{"formula": "In₅N₂As₂Sb", "sg": "Cm", "case": "(010)-oriented surface, film thickness 6.0 Å", "xc": "r2SCAN meta-GGA", "surface energy γ [J m⁻²]": 0.57}
{"formula": "NbAs", "sg": "I41md", "case": "Au substituting for As, 1 in 18", "xc": "r2SCAN meta-GGA", "lattice constant a [Å]": 3.464, "c [Å]": 11.83, "⟨dNN⟩ (dopant site, 6-fold coordination) [Å]": 2.717, "relative change in volume per atom [%]": 0.836}
{"formula": "IrRh₂In₃", "case": "(010) film, around 13 Å thick, {110} surface in the parent cubic setting, substitutional Zn on the outermost In sites", "xc": "DFT (PBEsol)", "work function Φ [eV]": 4.82}
{"formula": "SnGe₂Si₂", "sg": "Imm2", "case": "neutral Sn vacancy (V_Sn) (site 1 of 2), 30-atom cell, μi = μi(pure element)", "xc": "DFT (PBEsol)", "E_f [eV]": 2.35}
{"formula": "ScPd₂Ga", "sg": "Fm3̄m", "case": "Pb at the Ga position (Pb_Ga), 25% Pb doping", "xc": "HISS", "density of states within about 0.4 eV of the Fermi energy [states/eV per atom]": 0.355}
{"formula": "Cd₅Hg₂Te₇", "sg": "Cm", "case": "neutral Hg-on-Te antisite defect (Hg_Te) (site 6 of 7), 42-atom cell, μi = μi(pure element)", "xc": "DFT (PBEsol)", "E_f [eV]": 2.48}
{"formula": "NiAl3", "sg": "Pnma", "case": "Fe substituting for Al (3-fold site), 8.33% Fe", "xc": "PBEsol+DMFT", "maximum PM-phase persistent d-shell moment [Bohr magnetons]": 0.268, "largest instantaneous d-electron local moment [Bohr magnetons]": 1.660}
{"formula": "Ni2CuIn2", "sg": "P-3m1", "xc": "DFT-LDA", "remark": "doubtful: it includes the strain energy of another functional's geometry", "enthalpy of formation [eV/atom]": -0.08}
{"formula": "Sc₂Ga₃AlN₆", "sg": "C2/m", "case": "(100)-oriented surface, film thickness 9.1 Å", "xc": "mBEEF", "calculated Eg^dir [eV]": 1.522}
{"formula": "RbTlI₂", "sg": "R3m", "case": "(112̄0)-oriented surface, film thickness 14.7 Å", "xc": "HISS", "calculated energy gap [eV]": 3.91}
{"formula": "BaSrCuSi₂O₇", "sg": "P2₁", "xc": "DFT (PBEsol)", "longitudinal acoustic velocity (polycrystalline average) [km s⁻¹]": 5.758, "transverse sound velocity vt of the polycrystalline aggregate [km s⁻¹]": 3.060, "Debye temperature derived from elastic moduli [K]": 418.7}
{"formula": "ScZn2", "sg": "P6/mmm", "case": "(11-20) surface, 8.6 Å film", "xc": "HSE06 hybrid DFT", "density of states within about 0.2 eV of the Fermi energy [states/eV per atom]": 0.756}
{"formula": "Sc2Ni6B", "sg": "Fm-3m", "case": "(111) surface, 13.0 Å film", "xc": "DFT (PBEsol)", "work function Φ [eV]": 4.52}
{"formula": "Nb7Fe6", "sg": "R-3m", "xc": "N12", "density of states within about 0.4 eV of the Fermi energy [states/eV per atom]": 1.240, "electron spin polarization in an energy window around EF [%]": -12.47, "maximum spin magnetic moment on a single atom [Bohr magnetons]": 1.428}
{"formula": "BaTaNO2", "sg": "Imma", "xc": "vdW-DF3-opt1", "calculated energy gap [eV]": 0.45, "measured": "BaTaNO2 (alloy, Pm-3m): band gap 1.87 eV (diffuse reflectance)"}
{"formula": "Mo₅Si₃", "sg": "C2/c", "case": "Li at the Si position (Li_Si) (next to 8 Mo and 2 Si), substitution level 1/12", "xc": "r²SCAN+rVV10", "density of states within about 0.4 eV of the Fermi energy [states/eV per atom]": 0.576}